Calculated properties

Crystal & Symmetry & System & experimental value & Method & Result \\
\hline
tetragonal CaLa2S4 & I-42d, tetragonal & -1% (001) biaxial strain & - & vdW-DF2 & mh* (harmonic average over directions) 0.830 m_e \\
4H-SiC & P63mc & -0.75% biaxial strain in the (0001) plane & unstrained SiC (R3m): volume 10.36 Å³/atom (diffraction) & LDA & V/N 10.0 Å3/atom \\
tetragonal Sr2AlNbO6 & P4/mmm, tetragonal & constrained to the Sr2ScNbO6 lattice & - & GGA-PBEsol & calculated minimum direct energy gap 1.321 eV \\
rhombohedral Hg7ZnSe3Te5 & R3m, rhombohedral & +0.75% (0001) biaxial strain & - & GGA-PBEsol & ε⊥ (normal to the (0001) plane) -0.609 % \\